Computed values

Cu₄Al₄S₄Te₃Se (Pm, #6) by DFT-HSE06 → theoretical band gap 1.1 eV
Y₂ScInN (P4/mmm, #123) by HSEsol → theoretical band gap 0.0 eV
α-Li2IrO3 (C2/m) by DFT-PBEsol → theoretical band gap 0.3 eV; vs experimental value: band gap = 0.34 eV (optical conductivity onset)
TaSn₂ (I4/mcm, #140), (1 0 1) slab, 8.6 Å film by DFT-HSE06 → theoretical band gap 0.0 eV
Ba2PtPdGa6 (R-3m), (11-20) surface, 6.5 Å film by DFT-HSE06 → theoretical band gap 0.0 eV
BaAg₄As₂ (P4₂/mnm, #136), (0 0 1) slab, 10.7 Å film by vdW-DF2 → theoretical band gap 0.0 eV
HfS (I4₁md, #109), (1 0 0) slab, 11.8 Å film by BEEF-vdW (remark: doubtful: the gap is so narrow that the bands may be crossed or inverted) → theoretical band gap 0.1 eV
CoVO4 (C2/m), (001) surface, 17.8 Å film by HISS → theoretical band gap 3.4 eV
PtAgCu₅Al (R3m, #160), (11-20) slab, 4.2 Å film by DFT-HSE06 → theoretical band gap 0.0 eV
ScFeAl₂ (P4/mmm, #123), (1 1 0) slab, 6.2 Å film by DFT-HSE06 → theoretical band gap 0.0 eV
Pd₆AgBi (P4/mmm, #123) by SOGGA → theoretical band gap 0.0 eV
In₄HgTe₃ (P2/c, #13) by HISS → theoretical band gap 0.0 eV
Cs₄Au₂Cu₂TeSe₂S (P1, #1) by vdW-DF-cx → theoretical band gap 1.7 eV
Fe₄Ni₅ (I4/mmm, #139), (1 0 0) slab, 7.5 Å film by PBEsol+DMFT → theoretical band gap 0.0 eV
Y₃ScGe₈ (C222, #21) by DFT-HSE06 → theoretical band gap 0.0 eV
Ca₂CdSb₂ (Cmc2₁, #36), (0 1 0) slab, 8.6 Å film by DFT-r2SCAN → theoretical band gap 0.7 eV